Within r²SCAN, rubidium hydrogen selenide (space group Pmc2_1, #26) is found to have a high-frequency dielectric constant ε∞ (r2SCAN) of 3.58.
PbLuCuSe2S (space group Pnma) was studied in r²SCAN, where its formation energy per atom equals -1.18 eV/atom.
Sc2TlC (space group R-3m) was studied in r²SCAN, where its atomic volume equals 18.6 Å3/atom.
Within r2SCAN+rVV10, Na2Li4S3 (space group Amm2, #38) is found to have an atomic volume of 16.0 Å3/atom.
Within r²SCAN, HfRhSn (space group P-62m, #189) is found to have an atomic volume of 18.6 Å3/atom.
Within r2SCAN+U, La2NiMnO6 (space group I4/m) is found to have a magnetic moment of 0.50 μB per atom. Experimentally, La2NiMnO6 (P21/c) has a saturation moment per atom of 0.424 μB (polycrystal, magnetisation at 5 K and 5 T).
rubidium peroxide (space group Immm, #71) was studied in HSE06, where its computed minimum direct band gap equals 3.47 eV.
Within r2SCAN+rVV10, Sr4SiI4 (space group C2/m, #12) is found to have a formation energy per atom of -1.51 eV/atom.
Within PBEsol, Nb4CuSn2B (space group I4/mcm, #140) is found to have an atomic volume of 16.3 Å3/atom.
Hf2ZrTiH4 (space group Cmmm, #65) was studied in r²SCAN, where its magnetic moment equals 0.00 μB per atom.
Within r2SCAN+rVV10, from the optical spectrum, LuCBr (space group C2/m, #12) is found to have a free-carrier plasma frequency ωp of 3.91 eV.
Within isotropic Eliashberg theory in PBEsol, LiAuSn (space group P63/mmc) is found to have a Tc (isotropic Migdal–Eliashberg) of 1.1 K.
SmMgCuAs2 (space group P3m1) was studied in HSE06 (remark: 4f levels left out), where its computed band gap equals 0.72 eV.
Within PBEsol with the coupling to phonons, rock-salt PaP is found to have an electronic heat capacity coefficient γel of 5.23 mJ/(mol K²).
Within anisotropic Eliashberg theory in r2SCAN, Na2PdCuH6 (space group Fm-3m, #225) is found to have an anisotropic Migdal–Eliashberg critical temperature Tc calculated with r²SCAN of 4.2 K.
Within r2SCAN+rVV10, CaYC (space group R3m, #160) is found to have an atomic volume of 25.3 Å3/atom.
SrCu4As2 (space group R-3m, #166) was studied in r²SCAN, where its atomic volume equals 16.8 Å3/atom. Experimentally, SrCu4As2 (R-3m) has a volume of 17.08 Å³/atom (diffraction).
NaB5C (space group P4mm) was studied in r²SCAN, where its static relative permittivity equals 8.7.
Within r2SCAN+rVV10, Na4BaTe2 (space group R-3m, #166) is found to have a D_calc of 3.03 g cm⁻³, an energy above the convex hull of competing phases of 89 meV per atom, a cohesive energy (E_coh) of 2.67 eV/atom and a DOS at EF of 0.13 per eV per atom.
Li2Pb2Te3 (space group R-3m, #166) was studied in r²SCAN, where its formation energy per atom equals -0.78 eV/atom.
Within r²SCAN, SrPdH2 (space group P4_2/mmc, #131) is found to have an atomic volume of 13.7 Å3/atom.
Within r²SCAN, YRu (space group Pm-3m, #221) is found to have a formation energy per atom of -0.29 eV/atom.
CaRhZnH (space group P-6m2) was studied in PBEsol, where its computed band gap equals 0.00 eV.
Within r²SCAN, CsCl-type ZrZn is found to have a D_calc of 7.09 g cm⁻³, an energy above the convex hull of competing phases of -37 meV per atom, a cohesive energy (E_coh) of 3.90 eV/atom and a DOS at EF of 0.16 per eV per atom.